Computed values

At the HSE06 level, Li3LaPBi (P3m1) shows a calculated E_g^dir of 1.297 eV.
According to r2SCAN+D3(BJ), Cd2SnSiO6 (R3) (constrained to the Mg2SnSiO6 lattice) has a calculated E_g^dir of 3.453 eV.
At the rev-vdW-DF2 level, LiAsO2 (P4mm) shows a calculated E_g^dir of 1.713 eV.
At the HSE06 level, Sn5Pb3O8 (P4mm) shows a calculated E_g^dir of 1.368 eV.
According to PBE+D3(BJ), Hf2Zr2SnS10 (P-3m1) ((0001) biaxial strain, ε = +0.75%) has a calculated E_g^dir of 1.391 eV.
At the r2SCAN level, a sheet of Hf2S3Se (uniaxially strained in-plane by +3%, normal to a shortest lattice vector) shows a calculated E_g^dir of 1.411 eV.
As measured, unstrained Mo0.5W0.5S2 (alloy, 2H, P63/mmc) has a smallest direct gap of 1.94 eV (80 K, reflectance spectroscopy). At the optB88-vdW level, WMoS4 (Cc) (constrained to the WMoSe4 lattice) shows a calculated E_g^dir of 0.801 eV.
Experimentally, Al2S3 (P61) has a band gap of 4.1 eV. At the PBE level, Al2S3 (R-3) shows a calculated E_g^dir of 2.411 eV.
At the LAK level, LaTaO4 (P-4m2) (constrained to the LuTaO4 lattice) shows a calculated E_g^dir of 2.448 eV.
According to HSE06, Al2PAs (R3m) has a calculated E_g^dir of 2.886 eV.
According to HSE06@PBE, WMoO6 (I4/mmm) has a calculated E_g^dir of 1.833 eV.
In the lab, Al0.5Ga1.5O3 (alloy, monoclinic beta, C2/m) shows a band gap of 5.15 eV (film, XPS energy loss onset). At the PBE0@PBE level, Ga3AlO6 (Cm) (pressure: 6 GPa) shows a calculated E_g^dir of 5.519 eV.
According to WC, K2As4S7 (C2/c) (on the lattice of K2Sb4S7) has a calculated E_g^dir of 1.737 eV.
According to GW (G₀W₀@PBE), YGaAl2N4 (Pm) has a calculated E_g^dir of 3.846 eV.
At the PW91 level, BeCd3S2Se2 (P3m1) (ε_biax = +1% in the (11-20) plane, all other strains zero) shows a calculated E_g^dir of 0.820 eV.
At the HSE06@PBE level, SnSiO4 (Cmmm) (-1.5% biaxial strain in the (100) plane) shows a calculated E_g^dir of 4.291 eV.